Computed values

At the LDA level, LaNaO₆Ti₂ (#123) (pressure: 2.5 GPa) shows a calculated band gap of 1.8 eV. According to vdW-DF2, simple cubic P has a calculated band gap of 0.0 eV. As measured, P (black phosphorus, orthorhombic, Cmce) has a band gap of 0.34 eV (direct, approximate). At the PBEsol+SOC level, Al₂Fe₃Ga (#164) shows a calculated band gap of 0.0 eV. According to PBE0, CsYbSe2 (P63/mmc) (remark: 4f levels left out) has a calculated band gap of 3.4 eV. At the HSE level, Ag₂MgSe₄Sn (#121) shows a calculated band gap of 1.0 eV. At the SOGGA level, CoFeMn₂Ni₂ (#156) (in the Mn₂FePtNi₂ lattice) shows a calculated band gap of 0.0 eV. According to HSE, Sr3Cr2S8 (R-3m) has a calculated band gap of 0.0 eV. According to HSE, CsKNaP (#164) has a calculated band gap of 1.1 eV. At the evGW0@r2SCAN level, CdO₃Ti (#62) shows a calculated band gap of 3.8 eV. In the lab, it shows a band gap of 2.8 eV (powder, diffuse reflectance). At the revTPSS level, C₄H₁₂Br₆O₄Ta₂ (#2) (-1.5% (001) biaxial strain) shows a calculated band gap of 2.6 eV. At the HSE level, Ge₂IrLaMg (#119) ([001] axis strained uniaxially by +1.2%) shows a calculated band gap of 0.0 eV. According to HSE, Zn2V3MnO8 (R-3m) (+1.5% biaxial strain in the (0001) plane, other dimensions held) has a calculated band gap of 0.0 eV. According to r2SCAN+rVV10, O1-NiO2 (P-3m1) (+1.6% uniaxial strain along [1-100], other dimensions held) has a calculated band gap of 1.1 eV. At the HSE level, KNb₃O₉Rb₂ (#156) (pressure: 3 GPa) shows a calculated band gap of 3.9 eV. According to DD-RSH-CAM, C₄Cl₃CoGeO₄ (#146) (pressure: 0.5 GPa) has a calculated band gap of 7.0 eV. According to DD-RSH-CAM, Al₇As₄Sb₃ (#146) ([0001] axis strained uniaxially by +2.4%) has a calculated band gap of 1.8 eV. In experiments on Al7As4Sb3 (alloy, F-43m), the band gap is 1.64 eV (film, photocurrent spectrum).